[r²SCAN] ZrTe (space group P6̄m2): compression modulus = 100 GPa
[r²SCAN] Ba3W2O9 (space group R-3c): atomic volume = 14.9 Å³ per atom; vs measured: volume = 14.77 Å³/atom (diffraction)
[GGA-PBE] LiLa2ScS5 (space group Cmc21): atomic volume = 21.5 Å³ per atom
[r²SCAN] Li₂ZnSn (space group Fm3̄m): formation enthalpy = -0.26 eV atom⁻¹